When a neutral vacancy on the Cl sublattice (VCl) in Ba3ClInSe4 (I4/mcm) (36-atom supercell) is calculated with HSE06 (remark: doubtful: the result may owe much to the strain of another method's geometry), the calculated widest gap in the density of states around E_F is 2.659 eV, the net spin magnetization integrated over the cell is 1 μ_B and the maximum atom-resolved spin moment is 0.026 μ_B.

We ran RS-DDH on strontium orthostannate (Cmce) and found that its calculated widest gap in the density of states around E_F is 5.610 eV and its calculated energy gap between occupied and unoccupied states is 5.610 eV. Experiment gives it an optical gap of 4.6 eV (roughly, at an unstated temperature, by optical absorption).

We ran DD-RSH-CAM on a neutral Sc-on-Y antisite (ScY) (site 3 of 3) in ordered Y3Sc0.5Al0.5N4 (R-3m) (48-atom supercell) and found that its calculated widest gap in the density of states around E_F is 1.272 eV and its calculated energy gap between occupied and unoccupied states is 1.272 eV.

When a neutral vacancy on the Cu sublattice (VCu) in As2AuCuK4 (C2/m) (32-atom supercell) is calculated with HSE06, the calculated widest gap in the density of states around E_F is 1.256 eV and the calculated energy gap between occupied and unoccupied states is 0.000 eV.